Simulation summary

Within r²SCAN, HfCu₂Zn in P4/mmm (at the lattice parameters of TiCu₂Zn) (remark: without LO-TO splitting) is found to have a highest Γ-point phonon frequency of 242 1/cm. Mg₂Si in Fm3̄m (uniaxially strained by +2.4% along [111]) was studied in PBEsol+D3(BJ) (remark: without LO-TO splitting), where its highest Γ-point phonon frequency equals 302 1/cm. In the lab, unstrained Mg2Si (Fm-3m) shows a highest zone-centre phonon of 266.9 cm⁻¹ (300 K, infrared-active TO mode). Al₄SiO₄ in Cmc2₁ was studied in SevenNet-l3i5 (machine-learned potential) (remark: without LO-TO splitting), where its highest Γ-point phonon frequency equals 764 1/cm. Mn₂FeSn₃ in Cmmm was studied in PBEsol (remark: without LO-TO splitting), where its highest Γ-point phonon frequency equals 281 1/cm. Within PBEsol, higher manganese silicide Mn₄Si₇ (uniaxially strained by +1.6% along [001]) (remark: without LO-TO splitting) is found to have a highest Γ-point phonon frequency of 537 1/cm. K2PuCl6 in C2/m was studied in PET-OMat-S (machine-learned potential) (remark: without LO-TO splitting), where its highest Γ-point phonon frequency equals 281 1/cm. Within r²SCAN+D3(BJ), C10H4Cl4N2O2 in C2/c (at 1.5 GPa) (remark: without LO-TO splitting) is found to have a highest Γ-point phonon frequency of 3197 1/cm. W4Ag in I4/m was studied in EAM (force field) (remark: without LO-TO splitting), where its highest Γ-point phonon frequency equals 214 1/cm. Within HSE06+D3(BJ), C₂₀H₁₈N₄ in P1̄ (remark: doubtful: the cell isn't fully relaxed; without LO-TO splitting) is found to have a highest Γ-point phonon frequency of 3236 1/cm. Mn₂CoInN in P4/mmm was studied in SevenNet-l3i5 (machine-learned potential) (remark: without LO-TO splitting), where its highest Γ-point phonon frequency equals 519 1/cm. Within PET-OMat-S (machine-learned potential), In6AsSb5 in Pmm2 (remark: without LO-TO splitting) is found to have a highest Γ-point phonon frequency of 193 1/cm. Within vdW-DF-C09, LaCuZnGe₂ in I4̄m2 (remark: without LO-TO splitting) is found to have a highest Γ-point phonon frequency of 246 1/cm. CuAl3P2Te2 in P-4m2 was studied in vdW-DF-cx (remark: without LO-TO splitting), where its highest Γ-point phonon frequency equals 418 1/cm. Mg₂MoN₃ in C2/c was studied in SevenNet-l3i5 (machine-learned potential) (remark: without LO-TO splitting), where its highest Γ-point phonon frequency equals 716 1/cm. VGaS2 in R-3m was studied in PET-OMAD-S (machine-learned potential) (remark: without LO-TO splitting), where its highest Γ-point phonon frequency equals 456 1/cm. Mn2Mo in C2/m was studied in SevenNet-l3i5 (machine-learned potential) (remark: without LO-TO splitting), where its highest Γ-point phonon frequency equals 271 1/cm. Within PET-MAD-S 1.6+D3(BJ) (machine-learned potential), C₄H₈N₁₀O₈ in P1̄ (remark: without LO-TO splitting) is found to have a highest Γ-point phonon frequency of 3459 1/cm. Within PBEsol, V₂Mn₃Au in P6₃/mmc (remark: without LO-TO splitting) is found to have a highest Γ-point phonon frequency of 382 1/cm. Within MACE-MPA-0 (machine-learned potential), C₃H₉Br₂IO in C2/c (remark: without LO-TO splitting) is found to have a highest Γ-point phonon frequency of 3122 1/cm. Within PET-MAD-S 1.6 (machine-learned potential), MgZr₂Mo in P4/mmm (remark: without LO-TO splitting) is found to have a highest Γ-point phonon frequency of 227 1/cm. Within PET-MAD-S 1.6 (machine-learned potential), GaBSbAs in Pmm2 (remark: without LO-TO splitting) is found to have a highest Γ-point phonon frequency of 573 1/cm. LuAuO₂ in R3̄m was studied in SevenNet-l3i5 (machine-learned potential) (remark: without LO-TO splitting), where its highest Γ-point phonon frequency equals 612 1/cm. Ag₂ScAlO₄ in R3̄m was studied in SevenNet-l3i5 (machine-learned potential) (remark: without LO-TO splitting), where its highest Γ-point phonon frequency equals 672 1/cm. C₁₈H₁₀Cl₂N₂O₄ in P2₁/c (external pressure of 4 GPa) was studied in BEEF-vdW (remark: without LO-TO splitting), where its highest Γ-point phonon frequency equals 3248 1/cm.